Within r2SCAN meta-GGA, MgNi2B2 (I4/mmm) is found to have a calculated energy gap of 0.00 eV. infinite-layer SrFeO2 (P4/mmm) was studied in HSE06 hybrid DFT, where its calculated energy gap equals 1.66 eV. Th3GeC (No. 63) was studied in PBEsol, fully quasi-harmonic, where its PBEsol orientation-averaged coefficient of linear thermal expansion α at 300 K in the full quasiharmonic approximation equals 8.3 ppm/K. GaTeF (No. 58) was studied in HSE06 hybrid DFT, where its calculated energy gap equals 2.94 eV. CaAuN (F-43m) was studied in HSE06 with spin-orbit coupling, where its SOC-included electronic gap at the HSE06 level equals 0.27 eV, its E_inv (HSE06, negative for inverted bands) equals -2.19 eV and its topological bandgap Eg,topo (HSE06) equals 0.27 eV. InGeTe3 (R-3) was studied in HSE06 hybrid DFT, where its calculated energy gap equals 1.15 eV. Within r2SCAN meta-GGA, ReZn6 (No. 225) is found to have an atomic volume of 15.1 Å³ per atom. Within r2SCAN+rVV10, Nb3Se5Br7 (No. 11) is found to have a calculated energy gap of 1.19 eV. Experiment gives Li2CdGeS4 (Pmn21) a volume of 21.10 Å³/atom (296 K, diffraction). Within vdW-DF3-opt2, Li2CdGeS4 (No. 82) is found to have an atomic volume of 21.2 Å³ per atom. PtIn (No. 191) was studied in DFT (PBEsol), where its 300 K nanowire resistivity for a square cross section 8 nm on a side equals 7.0 μΩ-cm. LiCaSn4 (No. 123) was studied in r2SCAN meta-GGA, where its crystallographic density Dx equals 5.83 g/cm^3, its formation energy with respect to competing phases equals 59 meV per atom, its cohesive energy Ec equals 3.11 eV atom⁻¹ and its density of states at the Fermi level equals 0.42 per eV per atom. Li2PdAu (No. 139) was studied in r2SCAN meta-GGA, where its crystallographic density Dx equals 9.32 g/cm^3, its formation energy with respect to competing phases equals -12 meV per atom, its cohesive energy Ec equals 3.16 eV atom⁻¹ and its density of states at the Fermi level equals 0.22 per eV per atom. Within r2SCAN+rVV10, KInBi2 (No. 140) is found to have a crystallographic density Dx of 7.37 g/cm^3, a cohesive energy Ec of 2.35 eV atom⁻¹ and a density of states at the Fermi level of 0.482 per eV per atom. Within r2SCAN, from the optical spectrum, ScPd (No. 221) (wavelength: 633, thickness: 10) is found to have a ħω_p (Drude) of 6.77 eV. Pb2CuIn3S7 (No. 8) was studied in r2SCAN meta-GGA, where its magnetic moment per atom equals 0.00 μB per atom. Within r2SCAN+rVV10, SiB3N3H4 (C2) is found to have an atomic volume of 11.1 Å³ per atom. Within r2SCAN meta-GGA, Tl2Pb2O3 (No. 199) is found to have a ΔHf of -0.95 eV atom⁻¹. Within vdW-DF3-opt2, NaLiO (No. 194) is found to have an atomic volume of 10.5 Å³ per atom. Within r2SCAN meta-GGA, Tl3MoO3F3 (No. 146) is found to have a calculated minimum vertical gap between the valence and conduction bands of 3.44 eV. Within r2SCAN+rVV10, Ca2CuBe2As3 (No. 156) is found to have a ΔHf of -0.79 eV atom⁻¹. Within r2SCAN meta-GGA, Ir2As (Fm-3m) is found to have an atomic volume of 15.7 Å³ per atom. Within GW (G0W0@r2SCAN), CsLaO2 (No. 194) is found to have a calculated energy gap of 4.71 eV. Mg2PbP2 (No. 194) was studied in r2SCAN meta-GGA, where its crystallographic density Dx equals 4.61 g/cm^3, its formation energy with respect to competing phases equals 80 meV per atom and its cohesive energy Ec equals 3.10 eV atom⁻¹. In experiments on TiNi3 (P63/mmc), the volume is 11.67 Å³/atom (diffraction). Within r2SCAN meta-GGA, D024 TiNi3 is found to have an atomic volume of 11.4 Å³ per atom. Within r2SCAN meta-GGA, ZrVO3(PO4) (P213) is found to have a ΔHf of -2.88 eV atom⁻¹. In experiments on NdZn2 (Imma), the saturation moment per atom is 0.607 μB (KHg2 type). NdZn2 (No. 74) was studied in r2SCAN meta-GGA (remark: 4f moments left out), where its magnetic moment per atom equals 0.00 μB per atom. CaNi2Zn2 (I4/mmm) (wavelength: 633, thickness: 10) was studied in DFT (PBEsol), where its minimum plasma energy over polarizations equals 4.48 eV, its ratio of the second-largest to the largest principal plasma energy equals 1, its reflectance R at λ = 633 nm equals 64 %, its localized surface plasmon resonance quality factor −ε1/ε2 at 633 nm equals 0.47, its lightness index L* equals 82 and its a* equals 2. La2TeI2 (No. 166) was studied in rev-vdW-DF2, where its ΔHf equals -1.52 eV atom⁻¹. Within vdW-DF3-opt2, BaNbTe3 (No. 194) is found to have a ΔHf of -0.88 eV atom⁻¹. SrInAsO (No. 160) was studied in the Wannier-Mott model (on r2SCAN's masses and permittivity), where its Wannier-Mott exciton binding energy equals 0.027 eV and its exciton radius in the hydrogenic Wannier-Mott model equals 39.6 angstrom. Within r2SCAN meta-GGA, RbAuO2 (No. 63) is found to have an ε∞ (r2SCAN) of 3.25. RaSr2Ca (No. 166) was studied in DFT (PBEsol), where its calculated energy gap equals 0.00 eV.